hexagonal zinc monosulfide (space group P63mc), at 5 GPa
functional: HSE06
computed min. direct gap: 3.683 eV
lab value: ZnS (β, zincblende, F-43m) at ambient pressure: band gap = 3.84 eV

Ta2FeSi2 (space group P4/mbm)
functional: r²SCAN
bulk modulus: 230 GPa

C20Br14N4 (space group P-1), at 3 GPa
functional: HSE06+D3(BJ)
electron effective mass m*: 1.43 m_0

ε-dititanium nitride (space group P42/mnm), applied [110]–[001] shear of +3%
functional: LDA
DOS within ~0.2 eV of E_F: 0.472 states/eV per atom
energy difference ΔE with respect to the unstrained lattice: 5.084 meV/atom
tangential stress: 4.609 GPa

tetragonal Cu3Ni4 (space group I4/mmm), -1.5% (001) biaxial strain
functional: PBEsol
magnetization M: 0.25 Bohr magnetons per atom

tetragonal Pt3VZn2 (space group P4/mmm), +1.6% (001) biaxial strain
functional: BLYP
DOS within ~0.2 eV of E_F: 0.549 states/eV per atom

cubic CuPd7 (space group Fm-3m)
functional: LDA
DOS within ~0.2 eV of E_F: 1.577 states/eV per atom
VRH shear modulus G: 61.72 GPa
VRH Young's modulus: 169.8 GPa
second-order elastic constant C11: 272.4 GPa
second-order elastic constant C12: 205.3 GPa
second-order elastic constant C44: 92.72 GPa

FeZn6Ga6 (space group C2/m)
functional: LDA
magnetization M: 0.02 Bohr magnetons per atom

orthorhombic AgCuI4Mg (space group Ama2)
functional: PET-OMat-S (machine-learned potential)
VRH shear modulus G: 6.44 GPa
VRH Young's modulus: 16.83 GPa
max. Γ phonon freq. (computed cell): 250.3 cm^-1
energy per atom referenced to the I-4 atomic arrangement: 7.411 meV/atom
ν_VRH: 0.306
polycrystalline longitudinal sound velocity: 2.243 km s⁻¹

orthorhombic C2H6IN (space group Pbca)
functional: rVV10
min. optical phonon freq. at Γ (imag. as negative): 15.28 cm^-1

tetragonal Ga5RuU (space group P4/mmm), +1.6% uniaxial deformation along [001]
functional: PBEsol
DOS within ~0.4 eV of E_F: 0.853 states/eV per atom
largest atomic spin magnetic moment: 1.669 μB
energy difference ΔE with respect to the unstrained lattice: 1.575 meV/atom
uniaxial stress (tension positive): 1.773 GPa

trigonal BiCu6Ni3Sn2 (space group P3m1)
functional: r²SCAN
a: 4.235 Å
c-axis lattice parameter: 10.90 Å
density ρ: 9.846 g/cm3
nearest-neighbor distance averaged over all atoms: 2.561 Å

hexagonal NiRu9 (space group P-6m2), -3.6% (0001) biaxial strain
functional: GFN1-xTB (tight binding)
V/N: 13.2 A^3/atom

β-silver gallate, applied [001]–[010] shear of +3.6%
functional: HSE06
nearest-neighbor distance averaged over all atoms: 1.968 Å
min. O–1NN distance: 1.835 Å
maximum first-shell O–neighbour separation r_max: 1.851 Å

WIr3Co2 (space group C2/m), -2.25% uniaxial strain along [001]
functional: PBEsol
DOS within ~0.2 eV of E_F: 1.140 states/eV per atom
spin polarisation in the vicinity of the Fermi level: -22.09 %
largest atomic spin magnetic moment: 1.038 μB
energy difference ΔE with respect to the unstrained lattice: 6.167 meV/atom
uniaxial stress (tension positive): -6.465 GPa

orthorhombic Pd3Pt3V2 (space group Pmmm)
functional: r²SCAN
magnetization M: 0.26 Bohr magnetons per atom

monoclinic Al5As2NSb2 (space group Cm), at 2 GPa
functional: PBEsol
V/N: 22.1 A^3/atom

monoclinic CaPb2Te3 (space group C2/c)
functional: HSE06
density ρ: 6.802 g/cm3
nearest-neighbor distance averaged over all atoms: 3.222 Å
a: 7.950 Å
b lattice parameter: 13.75 Å
c-axis lattice parameter: 7.936 Å
β (conventional cell): 109.5 deg

RuCoNiCu2Al5 (space group Amm2)
functional: r²SCAN
DOS within ~0.2 eV of E_F: 0.263 states/eV per atom
spin polarisation in the vicinity of the Fermi level: 8.88 %
largest atomic spin magnetic moment: 0.763 μB

trigonal NbSe4Te2W2 (space group P3m1)
functional: r2SCAN+rVV10
DOS within ~0.2 eV of E_F: 0.503 states/eV per atom

trigonal C4SiTa2Ti (space group P3m1), ordered P3m1 structure with 10% unlike-atom pairs
functional: PBEsol
remark: doubtful: the average over energy may be far from the value at the Fermi level itself, and can even change the other way
DOS within ~0.4 eV of E_F: 0.317 states/eV per atom

triclinic C14H12N2O4 (space group P-1)
functional: HSE06+D3(BJ)
computed band-gap energy: 4.03 eV

tetragonal Cu2GeMnS4 (space group I-42m), -1% (001) biaxial strain
functional: rVV10
DOS within ~0.2 eV of E_F: 0.135 states/eV per atom
spin polarisation in the vicinity of the Fermi level: 23.02 %
largest atomic spin magnetic moment: 4.073 μB
energy difference ΔE with respect to the unstrained lattice: 1.072 meV/atom
⟨σ_∥⟩ (tension positive): -0.850 GPa
lab value: unstrained Cu2GeMnS4 (Pmn21): ordered moment = 4.3 μB (for Mn, neutron diffraction)

Co4NiAl3 (space group P4mm)
functional: PET-OMat-S (machine-learned potential)
bulk modulus: 155 GPa

ZrPd5Ag2 (space group I4/mmm)
functional: MACE-MPA-0 (machine-learned potential)
bulk modulus: 128 GPa

Li2MgGe (space group F-43m)
functional: HSE06
computed band-gap energy: 0.38 eV

orthorhombic Ni3Ti2 (space group Cmcm), uniaxial [100] strain of +3%, laterally clamped
functional: r²SCAN
DOS within ~0.2 eV of E_F: 0.706 states/eV per atom
energy difference ΔE with respect to the unstrained lattice: 8.884 meV/atom
uniaxial stress (tension positive): 7.856 GPa

tetragonal Ba2O7Sn2Sr (space group I4/mmm)
functional: rigid-ion Morse (force field)
remark: without LO-TO splitting
maximum zone-center phonon frequency (no LO-TO splitting): 722 cm^-1

monoclinic chromium selenide bromide (space group C2/m), parallel spins
functional: LDA
magnetization M: 1.00 Bohr magnetons per atom

trigonal K2NaO9Ta3 (space group P-3m1)
functional: r²SCAN
electron effective mass m*: 0.42 m_0

tetragonal Ni2RhW (space group I4/mmm)
functional: r²SCAN
density ρ: 13.42 g/cm3
nearest-neighbor distance averaged over all atoms: 2.587 Å
a: 3.658 Å
c-axis lattice parameter: 7.472 Å
mean distance between the rhodium site and the 12 closest atoms: 2.605 Å

PdTa2Se6 (space group C2/m)
functional: SevenNet-0 (machine-learned potential)
remark: doubtful: it includes the strain energy of another functional's geometry
ΔE_f: -0.62 eV atom⁻¹